At the PET-MAD-S 1.6 (machine-learned potential) level, In4GaN2As3 (space group R3m, No. 160) shows a bulk elastic modulus of 77 GPa.

According to Stillinger-Weber (force field), Zn7S4Se3 (space group R3m, No. 160) (R3m-ordered, unlike-pair fraction 29%) has a bulk elastic modulus of 83 GPa.

According to DFT (PBEsol), ordered InP0.75As0.25 (space group Cm, No. 8) has a bulk elastic modulus of 64 GPa.

At the DFT (r2SCAN) level, YAl2 (space group Fd-3m) shows a bulk elastic modulus of 85 GPa. Measurements on it find a bulk modulus of 80 GPa.

At the DFT (PBEsol) level, NaMgAs (space group P4/nmm, No. 129) shows a bulk elastic modulus of 35 GPa.

At the PET-OMAD-S (machine-learned potential) level, ordered Y3Sc0.5Ga0.5N4 (space group P2/m, No. 10) shows a bulk elastic modulus of 167 GPa.

According to WC, rock-salt GaN has a bulk elastic modulus of 229 GPa. Experiment gives GaN (Fm-3m) a bulk modulus of 208 GPa (NaCl type, bulk material, high-pressure phase, high-pressure X-ray diffraction).

At the PET-OMat-S+D3(BJ) (machine-learned potential) level, B2AsSb (space group P3m1, No. 156) shows a bulk elastic modulus of 116 GPa.

According to DFT (PBE), ordered Sc0.75In0.25N (space group Pm-3m, No. 221) has a bulk elastic modulus of 188 GPa.

At the DFT (r2SCAN) level, B2 RuGa (space group Pm-3m) shows a bulk elastic modulus of 224 GPa.

According to PBE+D3(BJ), BiSbSe2Te (space group R3m) has a bulk elastic modulus of 40 GPa. As measured, BiSbSe2Te (alloy, R-3m) has a bulk modulus of 46.5 GPa (high-pressure X-ray diffraction).

At the MACE-MPA-0+D3(BJ) (machine-learned potential) level, GaAl2B2As5 (space group Imm2, No. 44) shows a bulk elastic modulus of 91 GPa.